* half-Heusler CoMnSb (F-43m): DFT (PBEsol) average Fermi velocity 2.424 10⁵ m/s, largest atomic spin magnetic moment 3.203 Bohr magnetons
* Ir4ZnZr (F-43m): SevenNet-l3i5 (machine-learned potential) heat of formation -0.34 eV/atom
* ordered Hf0.5Ti0.5O2 (P-4m2): WC (remark: doubtful: it includes the strain energy of another functional's geometry) heat of formation -3.37 eV/atom; vs experiment: HfTiO4 (orthorhombic alpha-PbO2 type, disordered, Pbcn): formation enthalpy -2034 kJ/mol (powder, 298 K, oxide-melt solution calorimetry with tabulated oxide enthalpies)
* zincblende cadmium telluride (F-43m): RPBE average volume per atom 38.5 Å3/atom; vs experiment: volume 34.01 Å³/atom (diffraction)
* Na2TaNbO6 (Amm2): DFT (PBEsol) average volume per atom 16.5 Å3/atom
* ScGa2AlO6 (R3): DFT (PBEsol) softest optical mode frequency at q = 0 (negative if unstable) 172.2 cm⁻¹, average high-frequency dielectric constant 4.244, direction-averaged n(0) 2.060, birefringence (ne − no) -0.058
* Al2GaSb4Tl (P-4m2): DFT (PBE) softest optical mode frequency at q = 0 (negative if unstable) 28.82 cm⁻¹
* Co6FePt (P4/mmm), -0.75% biaxial strain in the (110) plane: DFT (PBEsol) computed energy band gap 0.00 eV